Calculated properties

| Crystal | Space group | Case | Method | Remark | Result | lab value |
|---|---|---|---|---|---|---|
| HgCdSeTe | R3m | - | PET-MAD-S 1.6 (machine-learned potential) | - | GH 12.35 GPa; polycrystalline Young's modulus (Hill) 33.77 GPa; elastic tensor component C11 62.94 GPa; elastic tensor component C12 32.65 GPa; elastic tensor component C13 31.29 GPa; elastic tensor component C33 63.26 GPa | - |
| CoCuIn2 | P4/mmm | - | SevenNet-l3i5 (machine-learned potential) | not the ground state; doubtful: it relaxed to a cell whose proportions differ from the given one's by over 8% | GH 14.23 GPa; polycrystalline Young's modulus (Hill) 40.87 GPa; elastic tensor component C11 126.2 GPa; elastic tensor component C12 116.8 GPa; elastic tensor component C13 98.19 GPa; elastic tensor component C33 107.6 GPa | - |
| ordered Si1.5Ge0.5C | I-4m2 | - | PET-OMAD-S (machine-learned potential) | - | GH 77.32 GPa; polycrystalline Young's modulus (Hill) 198.0 GPa; elastic tensor component C11 221.9 GPa; elastic tensor component C12 96.43 GPa; elastic tensor component C13 119.3 GPa; elastic tensor component C33 248.1 GPa | - |
| InScO3 | C2/m | - | SevenNet-l3i5 (machine-learned potential) | - | GH 33.56 GPa; polycrystalline Young's modulus (Hill) 92.96 GPa | - |
| Li2NiHfS4 | P2/m | - | PBEsol | - | GH 32.51 GPa; polycrystalline Young's modulus (Hill) 81.77 GPa | - |
| PdNi4Si10 | Immm | - | PET-OMat-S (machine-learned potential) | - | GH 32.51 GPa; polycrystalline Young's modulus (Hill) 90.71 GPa; Poisson's ratio (Voigt–Reuss–Hill average) 0.395; longitudinal wave velocity of the polycrystalline aggregate 6.151 km/s; aggregate shear-wave velocity VS 2.562 km/s; elastic Debye temperature θD 358.9 K | - |
| PtAgCu3 | Cm | - | EAM (force field) | - | GH 35.38 GPa; polycrystalline Young's modulus (Hill) 96.07 GPa; Poisson's ratio (Voigt–Reuss–Hill average) 0.358; longitudinal wave velocity of the polycrystalline aggregate 3.602 km/s; aggregate shear-wave velocity VS 1.695 km/s; elastic Debye temperature θD 239.6 K | - |
| TaSi3C4 | P3m1 | - | PET-MAD-S 1.6 (machine-learned potential) | - | GH 135.2 GPa; polycrystalline Young's modulus (Hill) 333.7 GPa; elastic tensor component C11 423.4 GPa; elastic tensor component C12 102.7 GPa; elastic tensor component C13 88.63 GPa; elastic tensor component C33 480.8 GPa | - |
| PtAg5 | P-3m1 | - | MACE-MPA-0 (machine-learned potential) | - | GH 33.78 GPa; polycrystalline Young's modulus (Hill) 91.44 GPa; elastic tensor component C11 172.3 GPa; elastic tensor component C12 82.70 GPa; elastic tensor component C13 66.25 GPa; elastic tensor component C33 164.0 GPa | - |
| ordered Ge0.375Si0.625 | Pmm2 | - | PBEsol | - | GH 57.54 GPa; polycrystalline Young's modulus (Hill) 140.6 GPa; Poisson's ratio (Voigt–Reuss–Hill average) 0.222; calculated Vickers hardness (empirical relation) 8.688 GPa; longitudinal wave velocity of the polycrystalline aggregate 6.736 km/s | - |
| wurtzite InP | - | - | vdW-DF-C09 | - | GH 29.47 GPa; polycrystalline Young's modulus (Hill) 76.67 GPa; elastic tensor component C11 107.0 GPa; elastic tensor component C12 47.98 GPa; elastic tensor component C13 35.66 GPa | InP (F-43m): shear modulus = 33 GPa; InP (zincblende, F-43m): Young's modulus = 93.8 GPa (isotropic polycrystal average) |
| LaIn2Sn | P4/mmm | - | MACE-MPA-0 (machine-learned potential) | - | GH 28.25 GPa; polycrystalline Young's modulus (Hill) 70.98 GPa; elastic tensor component C11 81.85 GPa; elastic tensor component C12 39.31 GPa; elastic tensor component C13 32.56 GPa; elastic tensor component C33 67.59 GPa | - |
| wurtzite HgSe | - | - | PBE | - | GH 13.44 GPa; polycrystalline Young's modulus (Hill) 36.46 GPa; elastic tensor component C11 61.78 GPa; elastic tensor component C12 36.69 GPa; elastic tensor component C13 28.00 GPa; elastic tensor component C33 71.31 GPa | HgSe (F-43m): shear modulus = 14.8 GPa (isotropic average of measured elastic constants) |
| HgZn3S3Se | P3m1 | - | Stillinger-Weber (force field) | - | GH 29.57 GPa; polycrystalline Young's modulus (Hill) 79.17 GPa; elastic tensor component C11 120.8 GPa; elastic tensor component C12 61.26 GPa; elastic tensor component C13 59.57 GPa; elastic tensor component C33 134.8 GPa | - |
| wurtzite CdS | P63mc | - | PET-OMAD-S+D3(BJ) (machine-learned potential) | - | GH 15.01 GPa; polycrystalline Young's modulus (Hill) 41.81 GPa; elastic tensor component C11 85.61 GPa; elastic tensor component C12 58.35 GPa; elastic tensor component C13 49.10 GPa; elastic tensor component C33 97.99 GPa | shear modulus = 15 GPa (hexagonal, polycrystal, 293 K), Young's modulus = 42 GPa, C11 = 84.3 GPa (wurtzite), C12 = 52.1 GPa (hexagonal (6mm), single crystal), C13 = 51 GPa, C33 = 93.8 GPa (hexagonal, single crystal, constant electric field) |
| Mg2Pb | Fm-3m | in the Mg2Sn lattice | PET-OMat-S (machine-learned potential) | - | GH 22.01 GPa; polycrystalline Young's modulus (Hill) 56.96 GPa; elastic tensor component C11 71.35 GPa; elastic tensor component C12 33.52 GPa; elastic tensor component C44 24.34 GPa; Poisson's ratio (Voigt–Reuss–Hill average) 0.294 | unstrained Mg2Pb (Fm-3m): shear modulus = 28.3 GPa, Young's modulus = 68.2 GPa, C11 = 71.7 GPa, C12 = 22.1 GPa, C44 = 30.9 GPa, Poisson's ratio = 0.21 |
| AlN | Fm-3m | - | PBEsol | - | GH 228.4 GPa; polycrystalline Young's modulus (Hill) 531.6 GPa; elastic tensor component C12 167.2 GPa; elastic tensor component C44 310.9 GPa; Poisson's ratio (Voigt–Reuss–Hill average) 0.164 | AlN (P63mc): shear modulus = 128 GPa (isotropic average), Young's modulus = 330 GPa (commercial ceramic); AlN (hexagonal, P63mc): Poisson's ratio = 0.25 (ceramic) |
| V3CrO8 | Cmmm | - | MACE-MPA-0 (machine-learned potential) | - | GH 79.45 GPa; polycrystalline Young's modulus (Hill) 210.6 GPa | - |
| In4Te2SeS | P3m1 | - | MACE-MPA-0+D3(BJ) (machine-learned potential) | - | GH 11.48 GPa; polycrystalline Young's modulus (Hill) 29.75 GPa; elastic tensor component C11 52.01 GPa; elastic tensor component C12 18.53 GPa; elastic tensor component C13 11.40 GPa; elastic tensor component C33 36.74 GPa | - |
| ScRh6AsP3 | P-6 | - | MACE-MPA-0 (machine-learned potential) | - | GH 42.39 GPa; polycrystalline Young's modulus (Hill) 118.0 GPa; elastic tensor component C11 282.7 GPa; elastic tensor component C12 122.9 GPa; elastic tensor component C13 144.8 GPa; elastic tensor component C33 242.6 GPa | - |
| Ga2PAs | P-4m2 | on the lattice of In2PAs | PBE | doubtful | GH 28.66 GPa; polycrystalline Young's modulus (Hill) 55.80 GPa; elastic tensor component C11 57.66 GPa; elastic tensor component C12 -4.68 GPa; elastic tensor component C13 -0.04 GPa; elastic tensor component C33 53.21 GPa | - |
| WMoSe4 | P-6m2 | - | r2SCAN+rVV10 | - | GH 36.27 GPa; polycrystalline Young's modulus (Hill) 87.85 GPa; elastic tensor component C11 194.2 GPa; elastic tensor component C12 44.21 GPa; elastic tensor component C13 10.93 GPa | - |
| 2H-CuInO2 | P63/mmc | - | r2SCAN+D4 | - | GH 39.38 GPa; polycrystalline Young's modulus (Hill) 108.2 GPa; elastic tensor component C11 193.4 GPa; elastic tensor component C12 82.59 GPa; elastic tensor component C13 112.3 GPa | - |
| MgZnGa4O8 | F-43m | on the lattice of MgZnAl4O8 | PBE | - | GH 76.40 GPa; polycrystalline Young's modulus (Hill) 208.5 GPa; elastic tensor component C11 312.8 GPa; elastic tensor component C12 227.3 GPa; elastic tensor component C44 112.7 GPa | - |
| TiIr3O8 | P2/m | - | SevenNet-0 (machine-learned potential) | - | GH 67.68 GPa; polycrystalline Young's modulus (Hill) 185.7 GPa | - |
| GeO2 | C2/m | - | SevenNet-l3i5 (machine-learned potential) | - | GH 58.73 GPa; polycrystalline Young's modulus (Hill) 157.2 GPa | GeO2 (amorphous): shear modulus = 18.7 GPa (glass, listed for glass transition range), Young's modulus = 43 GPa |
| Pb2Si4CGe5 | P3m1 | - | PET-OMat-S (machine-learned potential) | - | GH 9.85 GPa; polycrystalline Young's modulus (Hill) 27.82 GPa; elastic tensor component C11 68.66 GPa; elastic tensor component C12 32.80 GPa; elastic tensor component C13 55.13 GPa; elastic tensor component C33 77.80 GPa | - |
| ZnSe | P4/nmm | - | PBE+D3(BJ) | - | GH 21.07 GPa; polycrystalline Young's modulus (Hill) 51.42 GPa; total energy per atom referenced to the wurtzite (B4) structure 161.6 meV per atom; Poisson's ratio (Voigt–Reuss–Hill average) 0.220 | ZnSe (F-43m): shear modulus = 28.9 GPa (polycrystal, ultrasonic pulse-echo overlap), Young's modulus = 67 GPa (polycrystal, standard CVD); ZnSe (sphalerite, F-43m): Poisson's ratio = 0.28 (CVD material) |
| Pb4C3Ge | P-43m | - | SevenNet-0 (machine-learned potential) | - | GH 13.67 GPa; polycrystalline Young's modulus (Hill) 38.49 GPa; elastic tensor component C11 85.61 GPa; elastic tensor component C12 61.31 GPa; elastic tensor component C44 14.80 GPa | - |
| MgCd2Zn3O6 | P3m1 | - | MACE-MPA-0 (machine-learned potential) | - | GH 29.89 GPa; polycrystalline Young's modulus (Hill) 82.07 GPa; elastic tensor component C11 146.0 GPa; elastic tensor component C12 83.03 GPa; elastic tensor component C13 83.62 GPa; elastic tensor component C33 181.5 GPa | - |
| Sr2GaNbO6 | P4/mmm | - | SevenNet-l3i5 (machine-learned potential) | - | GH 86.07 GPa; polycrystalline Young's modulus (Hill) 217.5 GPa; elastic tensor component C11 307.8 GPa; elastic tensor component C12 92.22 GPa; elastic tensor component C13 92.63 GPa; elastic tensor component C33 223.0 GPa | - |
| BiSbSe2Te | R3m | - | PBE+D3(BJ) | - | GH 25.16 GPa; polycrystalline Young's modulus (Hill) 62.37 GPa; elastic tensor component C11 86.34 GPa; elastic tensor component C12 22.07 GPa; elastic tensor component C13 26.35 GPa; elastic tensor component C33 48.52 GPa | - |